AM05 predicts that pyrochlore Sc2Si2O7 (Fd-3m) has a volume of 9 Å³ per atom. Measurements on Sc2Si2O7 (C2/m) find a volume of 11.47 Å³/atom (diffraction).
r2SCAN meta-GGA gives rhombohedral Cd2Be3S2Te3 (R3m) a volume of 24 Å³ per atom.
HSE06 hybrid DFT predicts that hexagonal vanadium diboride (P63/mmc) has a volume of 8 Å³ per atom. Experimentally, VB2 (P6/mmm) has a volume of 7.93 Å³/atom (295 K, diffraction).
r2SCAN meta-GGA gives monoclinic RbKO6 (C2/m) a volume of 17 Å³ per atom.
HSE06 hybrid DFT predicts that trigonal barium calcium tantalate (P-3m1) has a volume of 15 Å³ per atom.
HSE06 hybrid DFT predicts that monoclinic Sr2PdPtAs2 (Pc) has a volume of 23 Å³ per atom.
DFT (PBEsol) gives cubic RhAg (Pm-3m) a volume of 15 Å³ per atom.
DFT (PBEsol) gives chalcopyrite silver aluminum sulfide (I-42d) (uniaxially strained by +2% along [001]) a volume of 21 Å³ per atom. Experiment gives unstrained AgAlS2 (I-42d) a volume of 20.80 Å³/atom (diffraction).
HSE06 hybrid DFT gives tetragonal Ti2CuHg (P4/mmm) a volume of 16 Å³ per atom.
r2SCAN meta-GGA gives MnPd2PtO6 (Cmmm) a volume of 11 Å³ per atom.
PET-OMAD-S (machine-learned potential) predicts that cubic LiZrRuAs (F-43m) has a volume of 15 Å³ per atom.
DFT (PBEsol) predicts that PbZnS2 (R-3m) has a volume of 20 Å³ per atom.
BEEF-vdW gives tetragonal AgSc2In (P4/mmm) a volume of 22 Å³ per atom.
r2SCAN meta-GGA predicts that tetragonal MgNbPt2 (P4/mmm) has a volume of 16 Å³ per atom.
DFT (PBEsol) predicts that VCrB2 (Amm2) (at 2.5 GPa) has a volume of 8 Å³ per atom.
DFT (PBEsol) gives cubic BaSrPb (F-43m) a volume of 46 Å³ per atom.
DFT-LDA gives cubic Pd2NiSn (Fm-3m) a volume of 14 Å³ per atom.
PET-MAD-S 1.6 (machine-learned potential) gives tetragonal Mg2Sc2Au2AgZn (P-4m2) a volume of 18 Å³ per atom.
PBEsol0+SOC gives rhombohedral Al2B3P4Sb (R3m) a volume of 16 Å³ per atom.
r2SCAN meta-GGA predicts that monoclinic Ti2Co2NiAl (P2/m) has a volume of 13 Å³ per atom.
r2SCAN meta-GGA predicts that rhombohedral Hg3Pb2Se5 (R3m) has a volume of 33 Å³ per atom.
SOGGA gives tetragonal SnGe4C (I-4m2) (pressurized to 3 GPa) a volume of 19 Å³ per atom.
DFT (PBEsol) gives hexagonal AuIn (P63/mmc) a volume of 22 Å³ per atom.
r²SCAN+D3(BJ) gives orthorhombic silicon disulfide a volume of 24 Å³ per atom. In the lab, it shows a volume of 24.96 Å³/atom (diffraction).
PET-OMAD-S (machine-learned potential) predicts that orthorhombic InBPAs (Pmm2) has a volume of 19 Å³ per atom.
HSE06 hybrid DFT predicts that monoclinic La2In2TeSe3 (Pm) has a volume of 28 Å³ per atom.
optB88-vdW predicts that ScTiAg4Al2 (P4/mmm) has a volume of 17 Å³ per atom.
DFT-LDA gives NbCdGa2 (P4/mmm) a volume of 16 Å³ per atom.
HSE06 hybrid DFT gives orthorhombic Ba2CuPdSn6 (Amm2) a volume of 27 Å³ per atom.
PET-OMat-S (machine-learned potential) predicts that Fe6Co4NiPt (C2/m) has a volume of 12 Å³ per atom.
optB88-vdW gives thortveitite-type Sc2Ge2O7 (C2/m) (-1.5% biaxial strain in the (100) plane) a volume of 13 Å³ per atom.
HSE06 hybrid DFT gives TaAl2W3 (P4/mmm) a volume of 16 Å³ per atom.